Simulation summary

| compound | lab value | method | volume per atom [Å³ per atom] |
|---|---|---|---|
| heazlewoodite (trinickel disulphide) | volume 13.50 Å³/atom (diffraction) | DFT (LDA) | 12.5 |